DFT results

We ran MS2 on tetragonal RhPt2Zn (space group I-4m2) and found that its mean atomic volume is 14.2 Å³/atom.
When trigonal InGeCrF6 (space group P3) (uniaxial strain ∥ [11-20]: +0.75%) is calculated with rVV10, the mean atomic volume is 16.4 Å³/atom.
We ran PET-OMat-S (machine-learned potential) on hexagonal Zr3PtGa5 (space group P-62m) and found that its mean atomic volume is 17.9 Å³/atom.
When InGa2NAs2 (space group Imm2) is calculated with r2SCAN+SOC, the mean atomic volume is 20.0 Å³/atom.
We ran MACE-MPA-0+D3(BJ) (machine-learned potential) on tetragonal SrAl2S4 (space group I422) and found that its mean atomic volume is 22.8 Å³/atom.
When tetragonal ordered CdS0.75Se0.25 (space group I4/mmm) is calculated with r2SCAN+SOC, the mean atomic volume is 20.9 Å³/atom.
We ran r2SCAN+D3(BJ) on monoclinic NaLiCdO2 (space group C2/m) and found that its mean atomic volume is 12.4 Å³/atom.
When rhombohedral PtAlO2 (space group R-3m) is calculated with SevenNet-0 (machine-learned potential), the mean atomic volume is 10.8 Å³/atom.
Experiment gives CuInTe2 (I-42d) a volume of 29.33 Å³/atom (diffraction). We ran DFT-LDA on tetragonal CuInTe2 (space group I-42d) and found that its mean atomic volume is 28.4 Å³/atom.
When Au3Ag2 (space group C2/m) is calculated with r2SCAN+rVV10, the mean atomic volume is 17.1 Å³/atom.
When orthorhombic Sr2Ag2AsPO8 (space group Amm2) is calculated with GGA-PBEsol, the mean atomic volume is 14.4 Å³/atom.
When hexagonal AuCuIn2O4 (space group P-6m2) (at p = 4 GPa) is calculated with HSE, the mean atomic volume is 13.8 Å³/atom.
When GaP (F-43m) is measured, the volume is 20.24 Å³/atom (diffraction). When GaP (space group P42/mnm) is calculated with HSE, the mean atomic volume is 21.5 Å³/atom.
When monoclinic ordered WTiTe2.5Se1.5 (space group Pm) is calculated with optB88-vdW, the mean atomic volume is 25.9 Å³/atom.
When hexagonal ordered Hf0.5Ti0.5Al3 (space group P-6m2) is calculated with PET-OMat-S (machine-learned potential), the mean atomic volume is 16.6 Å³/atom.
When rhombohedral InB4As2P3 (space group R3m) is calculated with r2SCAN+SOC, the mean atomic volume is 15.0 Å³/atom.